SnZnSSe (P-6m2), at 4 GPa
functional: HSE06@PBE
calculated minimum vertical band gap: 0.996 eV

t-HfO2
functional: DFT-r2SCAN
remark: doubtful: it includes the strain energy of another functional's geometry
energy per atom referenced to the Pca21 structure: 27.17 meV atom⁻¹

KNaTaNbO6 (Pmmm), (100) in-plane biaxial strain of -2.4%
functional: LAK
calculated bandgap: 2.6 eV

Zn2GeP2I2 (C2)
functional: DFT-PBE
hole effective mass (harmonic mean over directions): 0.714 m₀

VSn3O8 (P2)
functional: DFT-PBEsol
average volume per atom: 11 Å³/atom

Cs2CaF4 (I4/mmm)
functional: DFT-PBEsol
average volume per atom: 21 Å³/atom

Lu3InN (Pm-3m), in the Pr3InN lattice
functional: DFT (LDA)
DOS within ~0.2 eV of E_F: 0.421 states/eV per atom

PbHgSeTe (P3m1), on the lattice of PbCdSeTe
functional: DFT (LDA)
mean nearest-neighbour (NN) spacing: 2.769 Å
mean distance between the mercury site and the 4 closest atoms: 2.673 Å

YAu2Tl (Fm-3m), at 1.5 GPa
functional: DFT-r2SCAN
average volume per atom: 21 Å³/atom

SbAlP2 (R3m)
functional: PET-OMAD-S (machine-learned potential)
formation energy from the elements: 0.0 eV/atom

RuCoAl2 (P4/mmm)
functional: DFT-PBE
lowest zone-center optical phonon frequency (negative if imaginary): 173.8 cm-1

Rb (Im-3m)
functional: RPBE
average volume per atom: 101 Å³/atom
observed: volume 88.56 Å³/atom (90 K, diffraction)

In2Ga2AlAs5 (R3m)
functional: PET-MAD-S 1.6 (machine-learned potential)
remark: without LO-TO splitting
highest-frequency Γ mode without LO–TO splitting: 370 cm-1

BaMnO3 (R3m), (0001) in-plane biaxial strain of +4.5%
functional: optB88-vdW
magnetic moment per atom: 0.2 μB/atom

Mg2TiGeO6 (R3), under uniaxial strain of -1.6% in the [0001] direction
functional: DFT-PBEsol
elastic strain energy: 2.064 meV atom⁻¹
uniaxial stress (tension positive): -3.832 GPa

ordered Zr0.25Ti0.75O2 (C222), +3.6% shear, axes [100] and [010]
functional: PET-OMat-S+D3(BJ) (machine-learned potential)
elastic strain energy: 1.509 meV atom⁻¹
shear stress: 1.082 GPa

ordered GeS0.5Se0.5, 2D slab, uniaxially strained by +2% along a shortest lattice vector
functional: CHGNet 0.3.0 (machine-learned potential)
remark: doubtful: it relaxed to a cell whose proportions differ from the given one's by over 8%; without LO-TO splitting
highest-frequency Γ mode without LO–TO splitting: 227 cm-1

SiO2 (C2), under uniaxial strain of -1% in the [010] direction
functional: MACE-MPA-0+D3(BJ) (machine-learned potential)
average volume per atom: 17 Å³/atom
observed: unstrained SiO2 (P3221): volume 13.03 Å³/atom (diffraction)

Ba2ZrNbO6 (P4/mmm)
functional: SevenNet-0 (machine-learned potential)
VRH shear modulus G: 73.15 GPa
Hill-averaged Young's modulus: 188.7 GPa
C11: 243.6 GPa
C12: 117.7 GPa
C13: 87.34 GPa
C33: 272.8 GPa

ordered Mo0.5W0.5S2 (P-6m2), (0001) in-plane biaxial strain of +0.5%
functional: PET-OMat-S+D3(BJ) (machine-learned potential)
average volume per atom: 18 Å³/atom

HfIr3 (Pm-3m)
functional: WC
DOS within ~0.2 eV of E_F: 0.722 states/eV per atom
average v_F: 4.829 10⁵ m/s

CuLuF4 (Cmmm), at 1 GPa
functional: DFT-PBEsol
a-axis lattice constant: 6.799 Å
lattice parameter b: 7.397 Å
c: 3.425 Å
mass per unit volume: 6.065 g/cm^3
mean nearest-neighbour (NN) spacing: 2.131 Å
mean distance between the lutetium site and the 6 closest atoms: 2.143 Å

GaB2Sb3 (P3m1)
functional: MACE-MPA-0 (machine-learned potential)
formation energy from the elements: 0.3 eV/atom

AlGaO3 (R3c), +1% biaxial strain in the (11-20) plane
functional: DFT-PBEsol
elastic strain energy: 2.213 meV atom⁻¹
avg. in-plane stress (+ = tension): 4.158 GPa

CuAlI4, 2D slab, under an in-plane biaxial strain of -0.5%
functional: DFT-PBE
E_vac − E_CBM: 4.2 eV

BiSb3S2Te4 (Cm), under uniaxial strain of +0.8% in the [100] direction
functional: PBE+D3(BJ)
longest Bi–neighbour distance in the first coordination sphere: 3.214 Å
average transverse strain: -0.220 %

CaMnBi2 (P4/nmm), +3.6% biaxial (100) strain at constant perpendicular cell length
functional: MACE-MPA-0 (machine-learned potential)
elastic strain energy: 18.00 meV atom⁻¹
avg. in-plane stress (+ = tension): 2.596 GPa

Ti3Ta3Al2C4 (P-3m1), (11-20) in-plane biaxial strain of -1.6%
functional: DFT-PBE
DOS within ~0.4 eV of E_F: 0.289 states/eV per atom
elastic strain energy: 9.445 meV atom⁻¹
avg. in-plane stress (+ = tension): -6.986 GPa

ordered In0.5Sc0.5N (P4/mmm)
functional: DFT (LDA)
remark: without LO-TO splitting
highest-frequency Γ mode without LO–TO splitting: 527 cm-1

CsTlP2S6 (Imm2)
functional: PBE0@PBE
calculated minimum vertical band gap: 3.528 eV

Cr3SnN (R-3m)
functional: MS2
DOS within ~0.4 eV of E_F: 0.778 states/eV per atom
maximum spin magnetic moment on a single atom: 1.808 μ_B

TiMoC (P3m1)
functional: SevenNet-l3i5 (machine-learned potential)
VRH shear modulus G: 82.66 GPa
Hill-averaged Young's modulus: 218.5 GPa
C11: 310.3 GPa
C12: 108.4 GPa
C13: 167.9 GPa
C33: 352.3 GPa